PET-OMat-S (machine-learned potential) run on Nb1 P3 Ta2 [P-62c] finished: elastic constant C44 = 71.36 GPa
SevenNet-l3i5 (machine-learned potential) run on wurtzite indium monoarsenide, (11-20) plane strained biaxially by +1.2% (remark: without LO-TO splitting) finished: highest zone-center phonon = 201 cm⁻¹; vs experiment: InAs (P63mc): highest zone-centre phonon 217.2 cm⁻¹ (nanostructure, 78 K, Raman scattering)
PBE run on Li2 S6 Sn1 W1 [R3] finished: formation energy = -0.62 eV per atom
PBE run on ordered W0.5Mo0.5O3 [P4212] (remark: doubtful: it includes the strain energy of another functional's geometry) finished: formation energy = -2.03 eV per atom
MACE-MPA-0 (machine-learned potential) run on Co3Fe [C2/m] finished: bulk modulus = 159 GPa
LDA run on PtSiCSn [P3m1], at 9 GPa finished: density of states within about 0.2 eV of the Fermi level = 0.304 states/eV per atom
PET-OMat-S (machine-learned potential) run on Ca1 Ga2 [P63/mmc], under biaxial strain of +2% in the (0001) plane, other dimensions fixed finished: energy relative to the unstrained cell = 6.848 meV/atom, mean in-plane stress, positive in tension = 2.402 GPa
PBE run on LiFe6SnGe3 [R3m] finished: formation energy = -0.09 eV per atom
LDA run on MgSiO3 [Pbcn], -1.5% biaxial strain in the (010) plane finished: hole mass (harmonic mean over directions) = 2.422 m_e, energy relative to the unstrained cell = 3.674 meV/atom, mean in-plane stress, positive in tension = -3.554 GPa
vdW-DF-cx run on Ba2 Cd1 S6 Te1 [I4/m] finished: density of states within about 0.2 eV of the Fermi level = 0.183 states/eV per atom
PBE run on ordered FeSe0.5Te0.5 [P3m1] finished: density of states within about 0.2 eV of the Fermi level = 1.326 states/eV per atom, mean Fermi velocity = 1.170 10⁵ m/s, largest spin moment on one atom = 2.778 μB
PBE run on Au1 In1 S1 [Cmme] (remark: doubtful: it relaxed to a cell whose proportions differ from the given one's by over 8%) finished: formation energy = -0.09 eV per atom